First-principles data

Within GGA-PBEsol, a neutral K vacancy in KCu4S3 [P4/mmm] (32-atom cell) is found to have a density of states within about 0.4 eV of the Fermi level of 0.557 states/eV per atom. ordered Cd0.5Zn0.5S [R3m, no. 160] was studied in r²SCAN, where its lattice constant a equals 3.965 Å and its lattice constant c equals 39.43 Å. Within RPBE, the (0001) surface of C40 vanadium disilicide (slab thickness = 4.2 Å) is found to have a work function of 4.06 eV. Measurements on VSi2 (P6222) find a work function of 3.2 eV (298 K). Within optB88-vdW, a neutral Al-on-Pt antisite in LiPtAl2 [Fm-3m] (32-atom cell, from the pure elements) (remark: doubtful: it includes the strain energy of another functional's geometry) is found to have a formation energy of 3.50 eV. RuNiAl6 [P-6m2] was studied in LDA, where its volume equals 14.4 Å³ per atom. A free-standing 2D crystal of AlB3N4 was studied in GGA-PBE (remark: doubtful: the cell and its end members may not have kept one structure), where its energy of mixing from BN and AlN as such sheets equals 261.2 meV/atom. A bismuth-for-titanium substitution (BiTi) in SnTiBa2O6 [Amm2, no. 38] (substitution level 1/4) was studied in PET-OMAD-S+D3(BJ) (machine-learned potential), where its substitution energy equals 7.27 eV. Within GGA-PBEsol, the (100) surface of ordered Cd0.2Zn0.8Se [I-4m2, no. 119] (slab thickness = 8.1 Å) is found to have a calculated smallest direct gap of 1.655 eV. Measurements on Cd0.2Zn0.8Se (alloy, zincblende, F-43m) find a band gap of 2.37 eV (film, 300 K, spectroscopic ellipsometry). The (11-20) surface of KMgAs [P63mc] (4.5 Å film) was studied in HSE06@PBE, where its calculated band gap equals 1.60 eV. Within GGA-PBEsol, the (100) surface of ZrTiO4 [Pmn21] (5.8 Å film) is found to have a surface energy of 0.38 J/m². Within GGA-PBE, a neutral vacancy on the hafnium sublattice (VHf) in ordered Zr0.5Hf0.5N [P4/mmm, no. 123] (supercell size: 32 atoms) is found to have a density of states within about 0.4 eV of the Fermi level of 0.295 states/eV per atom. The neutral boron interstitial (B_i) in W2MoN3 [R32, no. 155] (24-site supercell, all Δμ = 0 relative to the elemental phases) was studied in r²SCAN (remark: doubtful), where its formation energy equals 3.14 eV. Within GGA-PBE, Pd8Ba4P3NSb4 [I4mm, no. 107] (remark: doubtful: it includes the strain energy of another functional's geometry) is found to have an energy of mixing from BaPd2PSb and BaPd2NSb in the P4mm structure of 13.18 meV/atom. A free-standing 2D crystal of PtSnS2Se2 [P2/m, no. 10] (2 monolayers) was studied in HSE06@PBE, where its electron affinity equals 4.64 eV. Within PW91, a neutral vacancy on the indium sublattice (VIn) in ordered Sc0.6In0.4N [C2/m, no. 12] (30-site supercell, all Δμ = 0 relative to the elemental phases) (remark: doubtful: it includes the strain energy of another functional's geometry) is found to have a formation energy of 4.05 eV. Within r²SCAN, Au3Sc [P6_3/mmc, no. 194] is found to have a density of states within about 0.4 eV of the Fermi level of 0.474 states/eV per atom.